DFT results

Compound, Space group, Case, expt., Theory, Remark, Result
zinc-blende AlAs, F-43m, -1% biaxial strain in the (001) plane, -, r²SCAN, -, lowest optical phonon at the zone centre (negative if imaginary) 362.4 cm⁻¹
AgCuNiSn, Pmm2, -, -, PET-OMat-S (machine-learned potential), doubtful: it relaxed to a cell whose proportions differ from the given one's by over 8%, lowest optical phonon at the zone centre (negative if imaginary) 42.83 cm⁻¹
CsBe2BO3F2, R32, -, size of the birefringence 0.064 (at 400 nm), GGA-PBE, -, lowest optical phonon at the zone centre (negative if imaginary) 66.43 cm⁻¹; mean electronic relative permittivity 2.274; long-wavelength refractive index (mean over directions) 1.508; birefringence (extraordinary less ordinary index) -0.067
C11b NbSi2, -, -, -, GGA-PBE, -, lowest optical phonon at the zone centre (negative if imaginary) 263.5 cm⁻¹
Ga2SbBr, R-3m, -, -, GGA-PBE, -, lowest optical phonon at the zone centre (negative if imaginary) -67.16 cm⁻¹
α-quartz SiO2, -, "(0001) biaxial strain, ε_∥ = -3%, ε_⊥ = 0", -, non-SCC DFTB (tight binding), -, lowest optical phonon at the zone centre (negative if imaginary) 124.5 cm⁻¹
YSc2N3, P-3m1, +2% uniaxial deformation along [0001], -, r²SCAN, -, lowest optical phonon at the zone centre (negative if imaginary) 140.8 cm⁻¹
CuZn2GaS4, I-42m, +1.5% uniaxial strain along [001], -, GGA-PBEsol, -, lowest optical phonon at the zone centre (negative if imaginary) 88.63 cm⁻¹; mean electronic relative permittivity 7.207; long-wavelength refractive index (mean over directions) 2.684
HfTe2, -, 2D sheet, -, LDA, -, lowest optical phonon at the zone centre (negative if imaginary) 103.0 cm⁻¹
YScGaN3, P3m1, -, -, SevenNet-0+D3(BJ) (machine-learned potential), -, lowest optical phonon at the zone centre (negative if imaginary) 89.25 cm⁻¹
ScZnTl, P63/mmc, -, -, GGA-PBE, -, lowest optical phonon at the zone centre (negative if imaginary) -65.73 cm⁻¹
C, R-3m, biaxially strained by -3% in the (0001) plane, -, LDA, -, lowest optical phonon at the zone centre (negative if imaginary) 15.52 cm⁻¹